Simulation summary

Zn2GeS4 (space group I-42m); HSE06; calculated energy band gap 3.61 eV
NaBiO2 (space group C2/c); an optimally tuned hybrid with spin-orbit coupling; calculated energy band gap 2.46 eV
Rb8Li8Mg7RuO16 (space group Cm); HSE06; calculated energy band gap 2.74 eV
Y2NiGaGe5 (space group Amm2); r²SCAN; calculated energy band gap 0.00 eV
Sr2Ag3In (space group Cm); PBEsol; calculated energy band gap 0.00 eV
CaSiTeO6 (space group P312); r2SCANh; calculated energy band gap 5.40 eV
PbTb2Te4 (space group P2/m); HSE06 (remark: 4f levels left out); calculated energy band gap 1.64 eV [observed: PbTb2Te4 (phase not stated): band gap 0.49 eV]
monoclinic soda ash; HSE06; calculated energy band gap 6.01 eV
Sr8Al12O24TeSe (space group P-43m), start: r²SCAN; GW (G₀W₀@r2SCAN); calculated energy band gap 5.18 eV
BeZnSi2P4 (space group I-4); DD-RSH-CAM with spin-orbit coupling; calculated energy band gap 1.99 eV
Ti3Ga4 (space group P2/m); r²SCAN; calculated energy band gap 0.00 eV
baddeleyite-type tantalum oxynitride; PBEsol; calculated energy band gap 1.87 eV [observed: band gap 2.5 eV (approximate value)]
Ba7NiW8O32 (space group P1); B3LYP; calculated energy band gap 4.30 eV
ZnAl2GeN4 (space group Pmn21); G0W0 with spin-orbit coupling; calculated energy band gap 4.84 eV
Li8Nb2O9 (space group P-1); HSE06; calculated energy band gap 4.94 eV
BeSnP2 (space group I-42d); an optimally tuned hybrid with spin-orbit coupling; calculated energy band gap 1.66 eV
NbSiO4 (space group Pmmn); HSE06; calculated energy band gap 1.88 eV
La2ZrO5 (space group Pnma); HSE06; calculated energy band gap 5.55 eV
brannerite-type cadmium metavanadate; HSE06; calculated energy band gap 3.69 eV
Mg3Hg12RuS16 (space group Fmm2); HSE06; calculated energy band gap 0.12 eV
TaAsO4 (space group Pnna); DD-r2SCANH with spin-orbit coupling; calculated energy band gap 4.89 eV
Ag4SnSe5 (space group P1); HSE06; calculated energy band gap 1.35 eV
Sr2SnS4 (space group Ama2), start: r²SCAN; GW (G₀W₀@r2SCAN); calculated energy band gap 4.18 eV
scheelite-type barium molybdate; HSE06; calculated energy band gap 5.56 eV [observed: optical gap 4.43 eV (at an unstated temperature, by optical absorption, on a single crystal)]